LaAuSn2 in Immm was studied in DFT-r2SCAN, where its formation energy equals -0.67 eV atom⁻¹. Li2CaUCl8 in P-1 was studied in r2SCAN+U, where its net magnetization equals 0.17 Bohr magnetons per atom. Ta3V8Mo in P3m1 was studied in DFT-r2SCAN, where its ħω_p (intraband, unscreened) equals 2.91 eV, its minimum unscreened plasma energy over polarizations equals 2.01 eV, its lowest-energy plasmon equals 10.05 eV, its solar absorptivity of the opaque material equals 38 %, its luminous transmittance of a 10 nm thick film equals 11 % and its energy width ΔE of the hyperbolic window equals 0.00 eV. Sr3RhN3 in P6_3/m was studied in DFT-r2SCAN, where its minimum Rh–N interatomic distance equals 1.89 Å and its minimum Sr–N interatomic distance equals 2.66 Å. WFePd6 in P4/mmm was studied in DFT-r2SCAN, where its ρλ along the worst axis equals 45.6 ×10⁻¹⁶ Ω m². Within DFT-r2SCAN, KPtTeO6 in P312 is found to have a Vzz at the O nucleus of -13.5 ×10²¹ V/m², an asymmetry parameter η of the O EFG tensor of 0.70, a magnitude of the O quadrupole coupling constant of 8.33 MHz and a highest NQR transition frequency for O of 2.32 MHz. Within DFT-r2SCAN, Ta3Nb8Pt2 in P-1 is found to have a mean Bader charge on tantalum atoms of 0.27 e, a mean Bader charge on niobium atoms of 0.32 e and a mean Bader charge on platinum atoms of -1.69 e. VCr2Mn in Immm was studied in DFT-r2SCAN, where its average volume per atom equals 13.2 Å^3/atom. Y3Zn2In2 in C2/m was studied in DFT-r2SCAN, where its ħω_p (intraband, unscreened) equals 3.12 eV, its minimum unscreened plasma energy over polarizations equals 2.33 eV, its lowest-energy plasmon equals 12.60 eV, its −ε1/ε2 at 633 nm equals 0.42, its solar absorptivity of the opaque material equals 44 % and its luminous transmittance of a 10 nm thick film equals 45 %. Within r2SCAN+U, Rb3Ce(AsO4)2 in P-3m1 is found to have a spin splitting between the valence band edges of 2.50 eV and a conduction band edge splitting ΔEc between spin channels of 0.13 eV. Mg4GaGe3 in Pmm2 was studied in DFT-r2SCAN, where its avg. Im ε_inter for λ from 800 to 2500 nm equals 17. Within DFT-r2SCAN, RuRh3In4 in P4/mmm is found to have a DOS at EF of 0.27 per eV per atom. Ni2CoSe4 in C2/m was studied in DFT-r2SCAN, where its avg. Bader vol. (Ni) equals 10.7 Å3, its avg. Bader vol. (Co) equals 10.5 Å3 and its avg. Bader vol. (Se) equals 21.2 Å3. Within DFT-r2SCAN, CaAg in Pnma is found to have a formation energy of -0.31 eV atom⁻¹. When CaAg (Cmcm) is measured, the formation enthalpy is -56 kJ/mol (by solution calorimetry). K2SrCdP2 in Pmc2_1 was studied in r2SCAN+rVV10, where its a-axis electron effective mass equals 0.14 mₑ, its electron effective mass along the c axis equals 0.22 mₑ and its electron effective mass along b equals 0.26 mₑ. Within r2SCAN+U+rVV10 shifted to the HSE06 gap, VNCl4 in P-1 is found to have a long-wavelength index of refraction of 2.16, a high-frequency dielectric constant of 4.65, an optical constant n at 589 nm of 2.30, a static electronic birefringence of 0.476, a birefringence (λ = 589 nm) of 0.566 and a direct-transition absorption onset at α = 1 × 10⁴ cm⁻¹ of 2.78 eV. Within r2SCAN+rVV10, ordered HgIn0.5Al0.5Cl2 in Cm is found to have an electron effective mass of 0.72 mₑ. YNb2Fe9 in R-3m was studied in DFT-r2SCAN, where its bulk modulus equals 150 GPa. Within DFT-r2SCAN, CaPd12 in P6/mmm is found to have an absorptive part of the interband relative permittivity at 0.5 eV of 81, an absorptive part of the interband relative permittivity at 0.75 eV of 52, an absorptive part of the interband relative permittivity at 1 eV of 40, an absorptive part of the interband relative permittivity at 1.25 eV of 34, an absorptive part of the interband relative permittivity at 1.5 eV of 27 and an absorptive part of the interband relative permittivity at 2 eV of 17. KLi4Pd3F12 in Im-3 was studied in DFT-r2SCAN, where its reflectance at 450 nm equals 9 %, its reflectance at 550 nm equals 8 %, its reflectance at 633 nm equals 8 % and its reflectance at 650 nm equals 8 %. Within DFT-r2SCAN, Pd12AlSb3 in P4/mmm is found to have an avg. Im ε_inter for λ from 800 to 2500 nm of 36. Y2MnHfO6 in P21/c was studied in r2SCAN+U, where its single-crystal elastic constant C11 equals 273 GPa, its single-crystal elastic constant C12 equals 125 GPa, its single-crystal elastic constant C13 equals 103 GPa, its single-crystal elastic constant C22 equals 328 GPa, its single-crystal elastic constant C23 equals 130 GPa and its single-crystal elastic constant C33 equals 154 GPa. Within DFT-r2SCAN, La2IrPt3Ga4 in P-4m2 is found to have a plasma frequency ωp of 4.04 eV, an rms band velocity at the Fermi level of 4.28 ×10⁵ m/s, a λ × ρ0 of 14.2 ×10⁻¹⁶ Ω m², a min. plasma freq. of 2.86 eV, an ωp,max of 4.52 eV and a ρλ product along the best axis of 11.5 ×10⁻¹⁶ Ω m². NiSeO3 in Pnma was studied in r2SCAN+U, where its electron effective mass equals 4.00 mₑ.